Calculated properties

Compound & Space group & Case & Method & Result & measured \\
\hline
RbRhS2 & P-3m1 & - & PBEsol & calculated smallest direct gap 1.225 eV & - \\
Al3B2As5 & I-4m2 & - & optB88-vdW & calculated smallest direct gap 0.690 eV & - \\
ordered BeAs0.5P3.5 & P1 & - & TM & calculated smallest direct gap 0.605 eV & - \\
Be2SSe & I-42d & at 15 GPa & HSE06 & calculated smallest direct gap 3.393 eV & - \\
InAl3P2Sb2 & Cm & +1.5% shear deformation between [010] and [001] & vdW-DF3-opt2 & calculated smallest direct gap 0.673 eV & - \\
Al5P2AsBi2 & I-4m2 & - & HISS & calculated smallest direct gap 1.191 eV; hole mass (harmonic mean over directions) 0.355 m_e; shear modulus (Hill average) 40.76 GPa; Young's modulus (Hill average) 102.7 GPa; elastic constant C11 136.1 GPa; elastic constant C12 27.60 GPa & - \\
MgSc2SiO6 & R3 & - & evGW0@r²SCAN & calculated smallest direct gap 7.924 eV & - \\
inverse spinel MgGa2O4 & Imma & - & HSE06 & calculated smallest direct gap 4.566 eV & - \\
ZnO & R3m & uniaxial ε_[0001] = +4.5%, ε_⊥ = 0 & PBEsol+D3(BJ) & calculated smallest direct gap 0.765 eV & unstrained ZnO (P63mc): band gap = 3.37 eV (300 K) \\
ordered Ga0.5Al0.5N & R3m & (0001) biaxial strain, ε = +3.6% & HSE06 & calculated smallest direct gap 3.403 eV & - \\
BiSb3P4Te4 & P1 & - & HSE06+D3(BJ) & calculated smallest direct gap 1.006 eV & - \\
Sn2O3 & R-3 & - & LDA (VWN) & calculated smallest direct gap 2.614 eV & - \\
CaTlAlS4 & Cmcm & lattice fixed to that of CaInAlS4 & HSE06 & calculated smallest direct gap 1.846 eV & - \\
Ag3PS4 & I-42m & - & DD-r²SCANH & calculated smallest direct gap 2.724 eV & Ag3PS4 (Pmn21): band gap = 2.43 eV (powder, diffuse reflectance) \\
In3Al2AsSb4 & R3m & -1% biaxial strain in the (10-10) plane & HSE06 & calculated smallest direct gap 0.296 eV & - \\
Al2S3 & C2/m & - & HSE06 & calculated smallest direct gap 2.838 eV & Al2S3 (P61): band gap = 4.1 eV \\